First-principles data

1. orthorhombic Ni$_{2}$AuSn (space group Cmcm, #63): vdW-DF-cx (remark: doubtful: it includes the strain energy of another functional's geometry) formation energy per atom -0.1 eV atom⁻¹
2. tetragonal SrLaBi (1 0 0) surface (space group I4/mmm, #139), 9.8 Å thick layer: DFT (r2SCAN) density of states within about 0.2 eV of the Fermi energy 0.934 states/eV per atom
3. ScSbSe2Te (space group R3m), sheet, 2 layers: PBE+D3(BJ) cleaving energy 0.5 J m-2
4. rhombohedral Si$_{2}$CGe (space group R3m, #160), biaxially strained by +0.5% in the ordered crystal's own (0001) plane: BLYP density of states within about 0.4 eV of the Fermi energy 0.180 states/eV per atom
5. monoclinic Zn3SSeTe(010) surface (space group Cm), 8.2 Å thin film: HSE06@PBE ionization potential 6.3 eV
6. monoclinic SbGaSe$_{2}$Te (space group Cm, #8): PBE+D3(BJ) mean layer spacing 9.303 Å
7. cubic Sn (elemental tin) (space group Ia$\bar{3}$, #206), (1 1 0) surface, H-passivated thin film, t = 11.2 Å: DFT (PBEsol) density of states within about 0.2 eV of the Fermi energy 0.069 states/eV per atom
8. monoclinic Tl$_{2}$ZnI$_{2}$Cl$_{2}$ (space group P2$_{1}$, #4): DFT (PBE) E$_{mix}$ (ref. Tl$_{2}$ZnI$_{4}$ and Tl$_{2}$ZnCl$_{4}$, both P21) 4.793 meV atom⁻¹
9. alpha-quartz germanium(IV) oxide (0001) surface, 9.5 Å thick layer: PBE+D3(BJ) calculated VBM–CBM gap 2.8 eV [lab value: bulk GeO2 (hexagonal, quartz type, P3121): band gap 6.6 eV]
10. corundum-type diindium trioxide (0001) surface (space group R$\bar{3}$c, #167), 4.8 Å thick layer: DFT (PBEsol) ionization potential 5.7 eV [lab value: In2O3 (Ia-3): ionisation energy 8.15 eV]
11. rhombohedral ScAlO$_{3}$ (scandium orthoaluminate) (space group R3c, #161): DFT (PBE) cell volume per atom 10 A^3/atom [lab value: ScAlO3 (Pnma): volume 9.30 Å³/atom (293 K, diffraction)]
12. Pb2ZrTiO6 (space group P4mm), neutral Pb vacancy, 30-atom cell, from the pure elements: DFT (PBE) E$_{f}$ 4.0 eV